Compound	Symmetry	Case	Method	Remark	Result	observed
ordered In0.75Ga0.25N	No. 215	-	GFN1-xTB (tight binding)	-	highest zone-centre vibration of the computed cell 442.7 cm⁻¹; energy of mixing from GaN and InN in the F-43m structure -39.75 meV/atom	-
VTiO4(010)	No. 65	9.8 Å film	PBEsol	-	surface energy 0.5 J/m2	-
zinc blende CdSe	-	-	HSE06@PBE	-	computed band gap 1.2 eV	band gap = 1.7 eV (sphalerite, 300 K, direct)
InZnScO4	No. 160	Ge_In, 1 in 4	PBEsol	doubtful	substitution energy 1.5 eV	-
RuTaN(100)	No. 129	6.0 Å film	r2SCAN	-	density of states within about 0.2 eV of the Fermi level 0.651 states/eV per atom	-
Zn3CdS3Se	No. 8	Sb_Se, under +1.6% of biaxial strain in the (001) plane (on the ordered crystal's own axes), 1 in 4	vdW-DF-cx	doubtful	net spin moment of the cell 0.110 μB; largest spin moment on one atom 0.053 μB	-
AlNbO4	Cmmm	-	PBE	-	energy of formation -2.8 eV/atom	-
Sb2Se3	No. 62	sheet, 3 layers	PBE+D3	-	ionization energy 5.0 eV	Sb2Se3 (orthorhombic, Pbnm setting, Pnma): ionisation energy = 5.13 eV ((100) face, XPS valence band edge and secondary electron cut-off)
MnNaO2	No. 2	-	PBEsol+U	-	largest spin moment on one atom 3.756 μB	ordered moment = 2.92 μB (for Mn, neutron powder diffraction)
MoPt2-type Pt2V	-	-	PET-OMat-S (machine-learned potential)	-	energy of formation -0.6 eV/atom	formation enthalpy = -111.6 kJ/mol (direct synthesis calorimetry at 1473 K)
Cd2SeTe	R3m	(11-20) surface, 8.9 Å film	LDA	-	electron affinity 4.2 eV	-
Cu4InGa3O8	P2/m	neutral Cu vacancy (site 1 of 2), 32-atom cell	r2SCAN	-	mean outward shift of the defect site's first shell of neighbours 0.059 Å; largest shift of a host atom 0.085 Å	-
Zr3Si3N8	R3	neutral N vacancy (next to 3 Si), 28-atom cell	r2SCAN	-	net spin moment of the cell 0.999 μB; largest spin moment on one atom 0.083 μB	-
Si6C5Ge	No. 25	-	r2SCAN	-	density of states within about 0.4 eV of the Fermi level 0.067 states/eV per atom	-
AlTa(110)	No. 123	9.9 Å film	PBE	-	density of states within about 0.2 eV of the Fermi level 0.566 states/eV per atom	-
Te(001)	No. 221	9.6 Å film	r2SCAN	doubtful: it includes the strain energy of another functional's geometry	surface energy 0.2 J/m2	-
MoW2S3Se3	No. 8	-	vdW-DF-cx	doubtful: it includes the strain energy of another functional's geometry	energy of formation -0.8 eV/atom	-
Al4PAsSb2(010)	No. 8	10.4 Å film	MACE-MPA-0 (machine-learned potential)	-	surface energy 0.5 J/m2	-
WMo3O12	Cm	sheet, 2 layers	PBE	doubtful	electron affinity 7.5 eV	-
c-BP(110)	-	20.8 Å film	rev-vdW-DF2	doubtful: it includes the strain energy of another functional's geometry	surface energy 2.2 J/m2	-
ordered GeS0.5Se0.5	No. 26	sheet, 1 layer	HSE06@PBE	-	ionization energy 4.8 eV	GeS0.5Se0.5 (alloy, Pnma): ionisation energy = 5.6 eV (XPS)
Hf2CS	No. 166	Br_S, 1 in 7	PBE	-	density of states within about 0.4 eV of the Fermi level 0.326 states/eV per atom	-
ZnNiAs2Te2	No. 31	-	PET-OMat-S (machine-learned potential)	doubtful: it relaxed to a cell whose proportions differ from the given one's by over 8%; without LO-TO splitting	top optical phonon 257 cm-1	-
InGa2N3	I-4m2	C substituting for N (next to 4 Ga), under +2% of biaxial strain in the (001) plane (on the ordered crystal's own axes), 16.7% C	PBEsol	-	lattice constant a 3.348 Å; lattice constant c 13.91 Å; mean distance from the doped site to its 4 nearest neighbours 1.986 Å; change in volume per atom 1.217 %	-
SnHf2SiO8	No. 119	-	HSE06@PBE	-	computed band gap 5.1 eV	-
ordered Ta0.5Nb0.5N	No. 187	neutral H_i, 36-atom cell	PBE	-	density of states within about 0.4 eV of the Fermi level 0.148 states/eV per atom	-
AlIr	No. 156	Cd_Al (site 2 of 4), under -3% of biaxial strain in the (0001) plane, 1 in 16	PBE	-	lattice constant a 2.777 Å; lattice constant c 16.99 Å; mean distance from the doped site to its 12 nearest neighbours 2.748 Å; change in volume per atom 1.114 %	-
Sr2ZrRuO6	I4/m	neutral O vacancy (4-fold site), 30-atom cell	r2SCAN	-	density of states within about 0.4 eV of the Fermi level 0.230 states/eV per atom; spin polarisation near the Fermi level -98.68 %; net spin moment of the cell 6 μB; largest spin moment on one atom 1.320 μB	-
Ga2AlInPAs3	No. 6	-	PBE+D3(BJ)	-	volume 24 Å³/atom	-
ordered Mg0.5Zn0.5O	No. 156	neutral V_O (next to 1 Mg and 3 Zn), 36-atom cell	PBEsol	-	mean outward shift of the defect site's first shell of neighbours -0.131 Å; largest shift of a host atom 0.230 Å	-
rhombohedral MoS2	-	sheet, 2 layers	PET-MAD-S 1.6+D3(BJ) (machine-learned potential)	-	cleavage energy 0.5 J/m2	-
Al3GaIn2N6	No. 8	neutral Ga_In (site 1 of 2), 36-atom cell	PBEsol	-	mean outward shift of the defect site's first shell of neighbours -0.153 Å; largest shift of a host atom 0.159 Å	-